At the r2SCAN+rVV10 level, Sn substituting for P (site 2 of 2) in Al4P3As (space group Amm2) (1 in 18) shows a calculated widest gap near the Fermi level of 0.659 eV and a calculated gap between filled and empty levels of 0.360 eV.

At the WC level, a neutral missing O atom (v_O) in CuBa2O2Br (space group R-3m) (24-atom cell) shows a calculated widest gap near the Fermi level of 1.209 eV and a calculated gap between filled and empty levels of 1.209 eV.

At the DFT-HSE06 level, a substitutional Zn impurity at the Ga site (Zn_Ga) in Ga2InScO6 (space group P-3m1) (1 in 6) shows a calculated widest gap near the Fermi level of 2.809 eV, a calculated gap between filled and empty levels of 0.972 eV, a net spin moment of the cell of 1 μB and a largest spin moment on one atom of 0.327 μB.

At the HSE03 level, a substitutional N impurity at the O site (N_O) (site 2 of 2) in SnZnSc2O6 (space group R3) (16.7% N) (remark: doubtful) shows a calculated widest gap near the Fermi level of 1.893 eV.

According to HSE06@PBE, W2MgCdO8 (space group P2) has a calculated widest gap near the Fermi level of 4.852 eV and a calculated gap between filled and empty levels of 4.852 eV.

As measured, HfTiO4 (orthorhombic, Pbcn) has an optical gap of 3.42 eV (nanostructure, nanocrystalline sputtered film, allowed indirect transition, optical transmission). According to vdW-DF2, neutral antisite Ti on the Hf sublattice (Ti_Hf) in hafnium titanate (space group P-421m) (24-atom cell) has a calculated widest gap near the Fermi level of 2.023 eV and a calculated gap between filled and empty levels of 2.023 eV.

At the DFT-PBE level, CeLaBr6 (space group P-6) shows a calculated widest gap near the Fermi level of 1.676 eV and a calculated gap between filled and empty levels of 0.095 eV.

At the HSE06@PBE level, a neutral missing O atom (v_O) (site 3 of 4) in ZnMg5O6 (space group P2/m) (24-atom cell) shows a calculated widest gap near the Fermi level of 3.191 eV and a calculated gap between filled and empty levels of 3.191 eV.

As measured, TiS3 (P21/m) has an optical gap of 1.0 eV (rounded literature value). According to r2SCAN+D3(BJ), titanium trisulfide (space group P21/m) has a calculated widest gap near the Fermi level of 0.493 eV and a calculated gap between filled and empty levels of 0.493 eV.

At the HSE06@PBE level, wurtzite magnesium sulphide shows a calculated widest gap near the Fermi level of 4.492 eV and a calculated gap between filled and empty levels of 4.492 eV.

At the DFT-HSE06 level, a neutral missing Ti atom (v_Ti) in tetragonal perovskite lead titanium oxide (30-atom cell) shows a calculated widest gap near the Fermi level of 1.970 eV and a calculated gap between filled and empty levels of 0.412 eV.

In experiments on undoped SiO2 (phase not stated), the band gap is 9.0 eV (indirect). At the DFT-r2SCAN level, a neutral missing O atom (v_O) (site 1 of 2) in silicon dioxide (space group P6322) (36-atom cell) shows a calculated widest gap near the Fermi level of 5.839 eV and a calculated gap between filled and empty levels of 5.839 eV.

According to DFT-PBEsol, a substitutional C impurity at the N site (C_N) (site 4 of 5) in GaIn2Sc2N5 (space group Cm) (1 in 15) (remark: doubtful: the moment doesn't fit the electron count, so bands are partly filled on this k-mesh) has a calculated widest gap near the Fermi level of 1.525 eV and a calculated gap between filled and empty levels of 0.000 eV.

Experimentally, AlSb (F-43m) has a band gap of 1.63 eV (300 K, bulk). At the DFT-HSE06 level, aluminum antimonide (space group P3m1) shows a calculated widest gap near the Fermi level of 1.743 eV and a calculated gap between filled and empty levels of 1.743 eV.

In experiments on H2CdO2 (P-3m1), the band gap is 4.45 eV (nanostructure, 40 nm, optical absorption). At the DFT-HSE06 level, H2CdO2 (space group P-3m1) (under -1.6% of biaxial strain in the (0001) plane (on the ordered crystal's own axes)) shows a calculated widest gap near the Fermi level of 3.372 eV and a calculated gap between filled and empty levels of 3.372 eV.

At the optB86b-vdW level, WSeTe (space group P-6m2) shows a calculated widest gap near the Fermi level of 0.657 eV and a calculated gap between filled and empty levels of 0.657 eV.

At the HSE03 level, AlIn2As3 (space group I-4m2) shows a calculated widest gap near the Fermi level of 0.756 eV and a calculated gap between filled and empty levels of 0.756 eV.

When Mo0.5W0.5Se2 (monolayer, P63/mmc) is measured, the optical gap is 1.57 eV (monolayer, 300 K, photoluminescence). According to DFT-PBE, a neutral missing Se atom (v_Se) (next to 3 Mo) in MoWSe4 (space group P-6m2) (24-atom cell) has a calculated widest gap near the Fermi level of 0.205 eV and a calculated gap between filled and empty levels of 0.205 eV.

At the HSE06@PBE level, AlGaMgSe4 (space group I-4) shows a calculated widest gap near the Fermi level of 3.299 eV and a calculated gap between filled and empty levels of 3.299 eV.

According to DFT-PBEsol, MgCdTe2 (space group R3m) (under +0.75% of biaxial strain in the (0001) plane ({111} on the underlying cubic axes)) has a calculated widest gap near the Fermi level of 1.240 eV and a calculated gap between filled and empty levels of 1.240 eV.

As measured, undoped AgGa0.5In0.5Se2 (alloy, I-42d) has a band gap of 1.4 eV (optical transmission edge). According to DFT-PBEsol, a neutral missing Ga atom (v_Ga) in GaInAg2Se4 (space group I-4) (32-atom cell) has a calculated widest gap near the Fermi level of 0.237 eV and a calculated gap between filled and empty levels of 0.000 eV.

At the DFT (LDA) level, Pb3Sn3S5Se (space group Cm) shows a calculated widest gap near the Fermi level of 0.387 eV and a calculated gap between filled and empty levels of 0.387 eV.

According to AM05, ZnMg3O4 (space group Pm-3m) has a calculated widest gap near the Fermi level of 2.109 eV and a calculated gap between filled and empty levels of 2.109 eV.

At the r2SCANh level, B2AlN3 (space group P3m1) shows a calculated widest gap near the Fermi level of 4.395 eV and a calculated gap between filled and empty levels of 4.395 eV.